formula & symmetry & case & experimental value & functional & remark & result \\
\hline
ZnAu & Pnma & - & - & PBEsol & - & density ρ 13.44 g/cm3; mean distance to the closest neighbouring atom 2.617 angstrom; a 6.025 angstrom; cell parameter along the b axis 3.138 angstrom; lattice parameter c 6.857 angstrom; average nearest-neighbor distance at the 8-coordinate Zn site 2.647 angstrom \\
Be$_{4}$Se$_{3}$O & P$\bar{4}$3m & - & - & r2SCAN & - & density ρ 4.248 g/cm3; mean distance to the closest neighbouring atom 1.946 angstrom; a 4.834 angstrom; average nearest-neighbor distance around Se (CN = 4) 2.215 angstrom; average nearest-neighbor distance around O (CN = 4) 1.784 angstrom \\
HgAu$_{2}$SiTe$_{4}$ & I$\bar{4}$2m & - & - & r2SCAN & - & density ρ 7.596 g/cm3; mean distance to the closest neighbouring atom 2.644 angstrom; a 6.353 angstrom; lattice parameter c 12.27 angstrom; average nearest-neighbor distance at the 4-coordinate Hg site 2.889 angstrom \\
Mg7Se2Te5 & R3m & - & - & r2SCAN & - & density ρ 3.634 g/cm3; mean distance to the closest neighbouring atom 2.699 angstrom; a 4.464 angstrom; lattice parameter c 76.73 angstrom; average nearest-neighbor distance at the 4-coordinate Mg site 2.738 angstrom \\
Sr2LuAgF8 & I4/mmm & - & - & r2SCAN & - & density ρ 5.637 g/cm3; mean distance to the closest neighbouring atom 2.325 angstrom; a 5.711 angstrom; lattice parameter c 11.02 angstrom; average nearest-neighbor distance at the 8-coordinate Lu site 2.262 angstrom \\
Ir$_{6}$WNb & P$\bar{6}$m2 & - & - & r2SCAN & - & density ρ 20.30 g/cm3; mean distance to the closest neighbouring atom 2.720 angstrom; a 5.529 angstrom; lattice parameter c 4.419 angstrom; average nearest-neighbor distance at the 12-coordinate Nb site 2.754 angstrom \\
Hf3ZrPd6Ag2 & I4mm & - & - & r2SCAN & - & density ρ 11.86 g/cm3; mean distance to the closest neighbouring atom 2.792 angstrom; a 4.879 angstrom; lattice parameter c 17.43 angstrom; average nearest-neighbor distance around Hf (CN = 10) 2.844 angstrom; average nearest-neighbor distance around Zr (CN = 10) 2.859 angstrom \\
Sc$_{6}$As$_{3}$Te$_{2}$Se & C2/m & - & - & r2SCAN & - & density ρ 5.175 g/cm3; mean distance to the closest neighbouring atom 2.738 angstrom; a 6.843 angstrom; cell parameter along the b axis 11.84 angstrom; lattice parameter c 6.949 angstrom; conventional unit cell angle β 109.2 ° \\
Ag$_{2}$Cs$_{3}$Cl & P4/mmm & - & - & HSE06 & - & density ρ 4.151 g/cm3; mean distance to the closest neighbouring atom 3.785 angstrom; a 4.370 angstrom; lattice parameter c 13.61 angstrom; average nearest-neighbor distance at the 8-coordinate Cl site 3.695 angstrom \\
alpha-PbO2-type germanium dioxide & Pbcn & - & GeO2 (tetragonal, P42/mnm): density 6.3 g/cm³ & r2SCAN & - & density ρ 6.346 g/cm3; mean distance to the closest neighbouring atom 1.866 angstrom; a 4.310 angstrom; cell parameter along the b axis 5.326 angstrom; lattice parameter c 4.771 angstrom; average nearest-neighbor distance at the 7-coordinate Ge site 2.040 angstrom \\
ScNbC2 & R-3m & - & - & r2SCAN & - & density ρ 5.709 g/cm3; mean distance to the closest neighbouring atom 2.253 angstrom; a 3.202 angstrom; lattice parameter c 15.91 angstrom; average nearest-neighbor distance at the 6-coordinate Sc site 2.321 angstrom \\
Zn$_{2}$PtCa & P4/mmm & - & - & r2SCAN & - & density ρ 8.483 g/cm3; mean distance to the closest neighbouring atom 2.853 angstrom; a 4.034 angstrom; lattice parameter c 4.401 angstrom; average nearest-neighbor distance at the 12-coordinate Zn site 2.941 angstrom \\
AlTiCeLaO$_{6}$ & R3 & - & - & PBEsol & - & density ρ 6.588 g/cm3; mean distance to the closest neighbouring atom 2.011 angstrom; a 5.479 angstrom; average nearest-neighbor distance around La (CN = 9) 2.620 angstrom; average nearest-neighbor distance around Ce (CN = 9) 2.614 angstrom \\
Sc4Mn5RuSn2 & C2/m & - & - & r2SCAN & - & density ρ 6.138 g/cm3; mean distance to the closest neighbouring atom 2.796 angstrom; a 14.09 angstrom; cell parameter along the b axis 4.619 angstrom; lattice parameter c 8.011 angstrom; conventional unit cell angle β 124.6 ° \\
Ti6Nb2VZn3 & Cmmm & - & - & PBEsol & - & density ρ 6.392 g/cm3; mean distance to the closest neighbouring atom 2.695 angstrom; a 4.529 angstrom; cell parameter along the b axis 13.62 angstrom; lattice parameter c 6.062 angstrom; average nearest-neighbor distance around V (CN = 8) 2.692 angstrom \\
MoFeIr2 & I-4m2 & - & - & r2SCAN & - & density ρ 16.47 g/cm3; mean distance to the closest neighbouring atom 2.673 angstrom; a 3.784 angstrom; lattice parameter c 7.551 angstrom; average nearest-neighbor distance at the 12-coordinate Mo site 2.674 angstrom \\
Pb$_{2}$Si & Imma & - & - & r2SCAN & - & density ρ 7.489 g/cm3; mean distance to the closest neighbouring atom 2.593 angstrom; a 3.754 angstrom; cell parameter along the b axis 14.48 angstrom; lattice parameter c 7.220 angstrom; average nearest-neighbor distance at the 4-coordinate Pb site 3.037 angstrom \\
Rh$_{7}$Ta & Fm$\bar{3}$m & - & - & r2SCAN & - & density ρ 13.27 g/cm3; mean distance to the closest neighbouring atom 2.711 angstrom; a 7.669 angstrom; average nearest-neighbor distance at the 12-coordinate Ta site 2.711 angstrom \\
Ta$_{3}$WC$_{4}$ & Amm2 & - & - & r2SCAN & - & density ρ 11.80 g/cm3; mean distance to the closest neighbouring atom 2.045 angstrom; a 3.383 angstrom; cell parameter along the b axis 6.746 angstrom; lattice parameter c 9.555 angstrom; average nearest-neighbor distance at the 4-coordinate Ta site 2.083 angstrom \\
HgSbO2I & P21/m & - & - & PBEsol & - & density ρ 7.026 g/cm3; mean distance to the closest neighbouring atom 2.166 angstrom; a 7.345 angstrom; cell parameter along the b axis 4.172 angstrom; lattice parameter c 7.429 angstrom; conventional unit cell angle β 92.20 ° \\
GaRbGeBr$_{2}$Cl$_{4}$ & C2 & - & - & PBEsol & - & density ρ 3.133 g/cm3; mean distance to the closest neighbouring atom 2.537 angstrom; a 6.805 angstrom; cell parameter along the b axis 11.34 angstrom; lattice parameter c 7.288 angstrom; conventional unit cell angle β 93.94 ° \\
Cs2NaLiTeSe & I212121 & - & - & r2SCAN & - & density ρ 3.954 g/cm3; mean distance to the closest neighbouring atom 3.178 angstrom; a 7.144 angstrom; cell parameter along the b axis 7.187 angstrom; lattice parameter c 16.43 angstrom; average nearest-neighbor distance around Te (CN = 4) 3.048 angstrom \\
UNBr & P4/nmm & - & a = 3.944, c = 7.95 Å & PBEsol & - & density ρ 8.987 g/cm3; mean distance to the closest neighbouring atom 2.534 angstrom; a 3.782 angstrom; lattice parameter c 8.574 angstrom; average nearest-neighbor distance at the 4-coordinate U site 2.219 angstrom \\
AlRu$_{3}$Mo$_{4}$ & P4/mmm & - & - & PBEsol & - & density ρ 10.24 g/cm3; mean distance to the closest neighbouring atom 2.701 angstrom; a 2.764 angstrom; lattice parameter c 15.16 angstrom; average nearest-neighbor distance at the 12-coordinate Mo site 2.736 angstrom \\
Sn5SSe2Te2 & R-3m & - & - & r2SCAN & - & density ρ 6.044 g/cm3; mean distance to the closest neighbouring atom 3.035 angstrom; a 4.330 angstrom; lattice parameter c 52.73 angstrom; average nearest-neighbor distance at the 6-coordinate Sn site 3.058 angstrom \\
MgZr2Si & P4/mmm & - & - & r2SCAN & - & density ρ 5.064 g/cm3; mean distance to the closest neighbouring atom 2.994 angstrom; a 4.299 angstrom; lattice parameter c 4.167 angstrom; average nearest-neighbor distance at the 12-coordinate Si site 3.009 angstrom \\
Mo$_{3}$Ta$_{3}$Ge$_{2}$Si & P$\bar{6}$2m & - & - & r2SCAN & - & density ρ 11.87 g/cm3; mean distance to the closest neighbouring atom 2.577 angstrom; a 6.994 angstrom; lattice parameter c 3.317 angstrom; average nearest-neighbor distance at the 13-coordinate Ta site 2.917 angstrom \\
AuPtSr$_{2}$ & P4/mmm & - & - & r2SCAN & - & density ρ 9.017 g/cm3; mean distance to the closest neighbouring atom 3.209 angstrom; a 3.735 angstrom; lattice parameter c 7.488 angstrom; average nearest-neighbor distance at the 14-coordinate Sr site 3.453 angstrom \\
VCrBa$_{2}$SO$_{5}$ & I4mm & - & - & r2SCAN & not the ground state & density ρ 5.826 g/cm3; mean distance to the closest neighbouring atom 2.128 angstrom; a 5.660 angstrom; lattice parameter c 8.712 angstrom; average nearest-neighbor distance at the 5-coordinate V site 1.891 angstrom \\
CsK2Nb3O9 & P3m1 & - & - & r2SCAN & - & density ρ 5.118 g/cm3; mean distance to the closest neighbouring atom 2.065 angstrom; a 5.782 angstrom; lattice parameter c 7.104 angstrom; average nearest-neighbor distance around K (CN = 12) 2.887 angstrom; average nearest-neighbor distance around Cs (CN = 12) 2.917 angstrom \\
FeIr2Rh2 & Cm & - & - & r2SCAN & not the ground state & density ρ 15.66 g/cm3; mean distance to the closest neighbouring atom 2.661 angstrom; a 8.471 angstrom; cell parameter along the b axis 3.818 angstrom; lattice parameter c 5.991 angstrom; conventional unit cell angle β 135.0 ° \\
vanadium phosphide & P6$_{3}$/mmc & starting from the wurtzite structure & density 5 g/cm³ (X-ray), a = 3.18, c = 6.22 Å (NiAs type) & r2SCAN & - & density ρ 4.162 g/cm3; mean distance to the closest neighbouring atom 2.319 angstrom; a 4.016 angstrom; lattice parameter c 4.680 angstrom; minimum distance from V to any other atom 2.319 angstrom \\